Calculated properties

crystal & symmetry & system & theory & atomic volume [Å^3/atom] & experimental value \\
\hline
Mo$_{2}$NbSe$_{2}$Te$_{4}$ & P3m1, #156 & - & rVV10 & 26 & - \\
brookite TiO2 & Pbca & -0.75% biaxial strain in the (001) plane & DFT-PBEsol & 11 & unstrained TiO2 (Pbca): volume 10.72 Å³/atom (diffraction) \\